Calculated properties

When unstrained Hg0.5Cd0.5C2N2S2 (I-4) is measured, the band gap is 3.27 eV. Calculations on ordered Hg0.5Cd0.5C2N2S2 (I-4, no. 82) (uniaxial [100] strain of +3%) with PBEsol yield a theoretical minimum direct energy gap of 2.854 eV.

Calculations on Cs3KAg2Sb2 (Pm) with PBEsol yield a ΔE_f of -0.38 eV atom⁻¹.

With HSE06, we obtain for V5Mo (P-3m1, no. 164) (remark: without LO-TO splitting) a highest-frequency Γ mode without LO–TO splitting of 296 cm⁻¹.

With MACE-MPA-0+D3(BJ) (machine-learned potential), we obtain for La6IrO12 (R-3, no. 148) (uniaxial [0001] strain of +0.8%) a volume of 16.0 A^3/atom.

With PET-OMAD-S (machine-learned potential), we obtain for NiCu2Al (P4/mmm) a volume of 11.5 A^3/atom.

Calculations on Na2CaSnCl6 (R3, no. 146) with PET-OMAD-S (machine-learned potential) (remark: without LO-TO splitting) yield a highest-frequency Γ mode without LO–TO splitting of 228 cm⁻¹.

Calculations on BaIrRhO6 (P312, no. 149) with r2SCAN yield a ΔE_f of -1.39 eV atom⁻¹.

With SOGGA11, we obtain for ordered W0.5Mo0.5Ge0.5Si1.5 (Cm, no. 8) a ΔE_f of -0.22 eV atom⁻¹.

Calculations on ordered Ti0.5Hf0.5N (R-3m, no. 166) with r2SCAN yield an e-ph resistivity at 300 K (I ∥ ab) of 20.97 micro-ohm cm, a phonon contribution to the c-axis resistivity at 300 K of 25.08 micro-ohm cm, a λ_e-ph of 0.819 and an average distance an electron travels between collisions at 300 K of 3.389 nm.

With PBEsol, we obtain for ordered Mg0.5Cd0.25Hg0.25Se (Pm, no. 6) (+1.5% (100) biaxial strain) (remark: doubtful) an average ε_∞ of 6.500 and an orientationally averaged refractive index in the long-wavelength limit of 2.550.

With mBEEF, we obtain for Rb2CaCl2Br2 (I4/mmm) a ΔE_f of -2.37 eV atom⁻¹.

In the lab, unstrained PbSnO3 (Fd-3m) shows a band gap of 2.8 eV (powder, UV-vis diffuse reflectance). With HSEsol+SOC, we obtain for PbSnO3 (R-3, no. 148) (in the unit cell of CdSnO3) a theoretical VBM–CBM gap of 2.83 eV.

With HISS, we obtain for PbGe2Si5 (Cm, no. 8) (in the unit cell of Sn2PbSi5) a theoretical minimum direct energy gap of 0.766 eV.

With HSE12, we obtain for Sb2AsSe (C2/m) (remark: doubtful: the cells may differ in a second way, such as a distortion that only some of them made, so their differences needn't come from the stated change) a DOS within ~0.4 eV of E_F of 0.415 states/eV per atom.

Calculations on Ca2PtAu (Fm-3m, no. 225) with r2SCAN (remark: without LO-TO splitting) yield a highest-frequency Γ mode without LO–TO splitting of 218 cm⁻¹.

Calculations on zinc-blende BeSe (F-43m) with PBEsol yield a volume of 16.9 A^3/atom.